DFT results

A15 niobium-tin in Pm-3n | rVV10 | speed of sound for longitudinal waves 4.87 km/s | shear wave velocity 1.95 km/s | T_D 244 K; vs lab value: Debye temperature = 228 K (0 K, calorimetric, sintered at 1700 C)
rock-salt RbCl in Fm-3m | rVV10 | speed of sound for longitudinal waves 3.29 km/s | shear wave velocity 1.76 km/s | T_D 166 K; vs lab value: longitudinal speed of sound = 3.08 km/s (at 298 K), transverse speed of sound = 1.62 km/s (B1, polycrystal), Debye temperature = 165 K (calorimetric, limit T to 0 K)
LaIn3 in Pm-3m | revPBE+D3 | speed of sound for longitudinal waves 3.64 km/s | shear wave velocity 2.09 km/s | T_D 233 K; vs lab value: Debye temperature = 170 K (AuCu3 type, calorimetric, specific heat)
zinc telluride (ZnTe) in F-43m | PBE+D3 | speed of sound for longitudinal waves 3.75 km/s | shear wave velocity 2.01 km/s | T_D 218 K; vs lab value: longitudinal speed of sound = 3.8 km/s (298 K), Debye temperature = 225.3 K (from elastic constants, ultrasonic elastic constants at low temperature)
LiCa3OsO6 in R-3c | rev-vdW-DF2 | speed of sound for longitudinal waves 6.01 km/s | shear wave velocity 3.38 km/s | T_D 488 K
cubic BaSnO3 in Pm-3m | optB88-vdW | speed of sound for longitudinal waves 6.17 km/s | shear wave velocity 3.66 km/s | T_D 496 K; vs lab value: longitudinal speed of sound = 6.373 km/s (polycrystal, 95% dense, ultrasonic pulse-echo), transverse speed of sound = 3814 m/s (cubic, ceramic, ultrasonic pulse-echo), Debye temperature = 522 K (cubic, ceramic, from elastic constants)
bcc potassium | r2SCAN+rVV10 | speed of sound for longitudinal waves 2.48 km/s | shear wave velocity 1.23 km/s | T_D 92.5 K; vs lab value: longitudinal speed of sound = 2600 m/s, or 2.6 km/s (bcc, 293 K), transverse speed of sound = 1.22 km/s (293 K), Debye temperature = 100 K (approximate value)
Pb in Fm-3m | r2SCAN+D3 | speed of sound for longitudinal waves 2.36 km/s | shear wave velocity 1.02 km/s | T_D 107 K; vs lab value: longitudinal speed of sound = 1.96 km/s (298 K), transverse speed of sound = 0.7 km/s (isotropic), Debye temperature = 105 K (fcc)